First-principles data

With OFR2, we obtain for AgLaSrS2Se (space group Cmcm) a theoretical smallest direct gap of 2.054 eV.

With HSE06, we obtain for CaSrNI (space group R-3m) an elastic constant C33 of 91.08 GPa, an elastic constant C44 of 25.29 GPa, a Poisson's ratio (Hill average) of 0.248, a longitudinal speed of sound in a polycrystal of 4.451 km/s, a transverse speed of sound in a polycrystal of 2.576 km/s and an elastic Debye temperature of 291.8 K.

Calculations on Bi2Se3 (space group P31c) (+1% equibiaxial strain in (10-10)) with r2SCAN yield a volume of 31 Å³ per atom. Measurements on unstrained Bi2Se3 (R-3m) find a volume of 28.38 Å³/atom (diffraction).

Calculations on AgPt2Mg4 (space group R-3m) with r2SCAN yield a lattice constant a of 4.511 Å, a lattice constant c of 21.36 Å, a density of 7.876 g/cm³, a mean distance to the nearest neighbour of 2.678 Å, a shortest distance from Mg to its first shell of neighbours of 2.658 Å and a longest distance from Mg to its first shell of neighbours of 3.433 Å.

Calculations on V3Sb (space group Cmcm) with r2SCAN yield a bulk modulus of 151 GPa.

With WC, we obtain for In2STe2 (space group Imm2) a theoretical band gap of 0.8 eV.

With MACE-MPA-0 (machine-learned potential), we obtain for Pt4YBa (space group F-43m) a longitudinal speed of sound in a polycrystal of 3.538 km/s, a transverse speed of sound in a polycrystal of 1.642 km/s and an elastic Debye temperature of 201.4 K.

With LDA, we obtain for AlGa4InN6 (space group P3) (ε = -1.5% along [0001], all other strain components zero) an energy relative to the unstrained cell of 3.154 meV/atom and a uniaxial stress, positive in tension of -5.615 GPa.

With LDA, we obtain for InNaAs (space group C2/m) a volume of 24 Å³ per atom.

Calculations on V5Ge3 (space group P63/mcm) with PBEsol+DMFT yield a largest lasting moment of a d shell in the paramagnet of 0.621 μB, a largest instantaneous moment of a d shell of 2.031 μB and a mass enhancement of the quasiparticles of 1.563.

Calculations on Zr2B3 (space group Cmcm) with HISS yield a density of states within about 0.2 eV of the Fermi level of 0.225 states/eV per atom.

With EV93, we obtain for MgCdCo2O4 (space group Cmmm) a net moment of 0.7 μB per atom.

Calculations on Ag2AsOF5 (space group Imm2) (+2% biaxial (001) strain at constant perpendicular cell length) with HSE06 yield a theoretical smallest direct gap of 3.336 eV, a median energy of the optical transitions of 12.96 eV, an energy relative to the unstrained cell of 1.982 meV/atom and a mean in-plane stress, positive in tension of 1.254 GPa.

Calculations on Cu4IrTa (space group F-43m) with r2SCAN yield a Poisson's ratio (Hill average) of 0.315, a longitudinal speed of sound in a polycrystal of 5.147 km/s, a transverse speed of sound in a polycrystal of 2.676 km/s and an elastic Debye temperature of 383.6 K.

With CHGNet 0.3.0 (machine-learned potential), we obtain for SnMnSr (space group P4/nmm) (under 1.5 GPa pressure) a volume of 27 Å³ per atom. When SnMnSr (P4/nmm) at ambient pressure is measured, the volume is 28.01 Å³/atom (diffraction).

With PBEsol, we obtain for Hf2ZrSiO8 (space group P-42m) (on the lattice of Hf2ZrTiO8) a mean electron mass of 1.96 electron masses.